Co4 Fe1 Ge3 (P4/mmm, #123) by r2SCAN (remark: without LO-TO splitting) => highest phonon wavenumber at q = 0 (without LO–TO splitting) 287 1/cm
Ag1 Pt5 (P4/mmm, #123) by r2SCAN => ρλ figure of merit for c-axis transport 14.96 10⁻¹⁶ Ω m²
half-Heusler ZrPdGe (F-43m) by PBEsol => formation enthalpy -0.82 eV per atom
N1 W3 (P6322, #182) by HSE06 => DOS near E_F (about ±0.2 eV) 0.393 states/eV per atom
S4 Se1 Te1 Zn6 (P3m1, #156) by GW (G₀W₀@HSE06) => calculated energy band gap 1.68 eV
Ga1 Nb5 (P2/m, #10), uniaxial [100] strain of +1.5%, laterally clamped by r2SCAN (remark: without LO-TO splitting) => highest phonon wavenumber at q = 0 (without LO–TO splitting) 233 1/cm
N1 V3 (P6322, #182) by r2SCAN+rVV10 => calculated energy band gap 0.00 eV [experiment: N1 V3 (phase not stated): band gap 0 eV (metallic, no gap)]
Ca1 I1 N1 Sr1 (P-3m1, #164) by PET-MAD-S 1.6 (machine-learned potential) (remark: without LO-TO splitting) => highest phonon wavenumber at q = 0 (without LO–TO splitting) 450 1/cm
SrAuSn3 (I4mm) by PBEsol (remark: without LO-TO splitting) => highest phonon wavenumber at q = 0 (without LO–TO splitting) 174 1/cm
Cu1 Rh1 Te4 (P2/m, #10), P = 4 GPa by r2SCAN => DOS near E_F (about ±0.2 eV) 0.384 states/eV per atom
In5Ga2P7 (I-4m2) by PBEsol => formation enthalpy -0.25 eV per atom
Ba4Zn (I4/m) by PET-OMAD-S (machine-learned potential) => Voigt–Reuss–Hill shear modulus 6.97 GPa, aggregate Young's modulus Y (VRH) 16.82 GPa, elastic stiffness constant C11 15.56 GPa, elastic stiffness constant C12 7.92 GPa, elastic stiffness constant C13 3.38 GPa, elastic stiffness constant C33 26.16 GPa
C2 Sc2 V1 (C2/c, #15) by MACE-MPA-0 (machine-learned potential) => formation enthalpy -0.58 eV per atom
Pb3 Si2 (R-3m, #166) by r2SCAN+SOC => volume 32.0 Å³ per atom
MgZrTa (Cmme) by PET-OMAD-S (machine-learned potential) => K_0 77 GPa
Al1 Cu1 Pd2 (Fmmm, #69) by HSE06 => volume 13.7 Å³ per atom
La1 Pt3 Rh2 (Cmmm, #65) by PET-OMat-S (machine-learned potential) => volume 18.4 Å³ per atom
ordered In0.8Al0.2Bi (I-4, #82) by r2SCAN+D3(BJ)-ATM (remark: doubtful: it includes the strain energy of another functional's geometry) => formation enthalpy -0.04 eV per atom
ordered PbGe0.5Sn0.5 (P-4m2, #115) by PBEsol => K_0 38 GPa
Ir1 La1 Pd1 Ti2 (I4mm, #107) by HSE06 => DOS near E_F (about ±0.2 eV) 0.612 states/eV per atom
Ge1 Nb1 Rh1 (F-43m, #216) by MACE-MPA-0 (machine-learned potential) (remark: without LO-TO splitting) => highest phonon wavenumber at q = 0 (without LO–TO splitting) 215 1/cm
Al5 As3 In1 P3 (P3m1, #156) by revM11 => calculated energy band gap 5.59 eV
Be1 Mg2 Te5 Zn2 (R3m, #160), +1.2% [1-100] uniaxial strain by PET-OMAD-S+D3(BJ) (machine-learned potential) => volume 27.8 Å³ per atom
FeGa3 (P42/mnm) by r2SCAN+rVV10 => formation enthalpy -0.11 eV per atom [experiment: formation enthalpy -99.2 kJ/mol (powder, 298 K, direct synthesis calorimetry)]
B2 Sc1 Ta1 (Amm2, #38) by SevenNet-l3i5 (machine-learned potential) => formation enthalpy -0.62 eV per atom
Au2 Ge2 Mg1 Sr1 (P-3m1, #164) by PBEsol => formation enthalpy -0.55 eV per atom
ZnHgS2 (I-42d) by PBEsol => electron effective mass m* 0.07 m_e
C1 Cd1 Hf1 Sc2 (P4/mmm, #123) by PBEsol => elastic stiffness constant C33 279.1 GPa, elastic stiffness constant C44 84.79 GPa, direction-averaged Drude plasma frequency 1.780 eV, Drude ħω_p (ab-plane component) 1.661 eV, intraband plasma energy for polarisation parallel to the c axis 1.995 eV, orientation-averaged ρλ product 32.86 10⁻¹⁶ Ω m²
MoNb3C2N2 (P3m1) by SevenNet-0 (machine-learned potential) => wavenumber of the lowest-lying optical phonon at the Brillouin zone centre (negative if imaginary) 87.02 1/cm
As1 Ga3 In1 P3 (R3m, #160), (0001) biaxial strain, ε = -1.5% by r2SCAN => volume 21.7 Å³ per atom
3C-silicon carbide (F-43m, #216), (111) biaxial strain, ε = -0.5% by CAM-B3LYP (remark: without LO-TO splitting) => highest phonon wavenumber at q = 0 (without LO–TO splitting) 829 1/cm [experiment: unstrained SiC (3C (zinc blende), F-43m): highest zone-centre phonon 797.5 cm⁻¹ (292 K, FTIR reflectance)]
Bi3 Sb2 Se1 (P-3m1, #164), cell parameters taken from Bi3Sb2Te by HSE06 => DOS near E_F (about ±0.2 eV) 0.581 states/eV per atom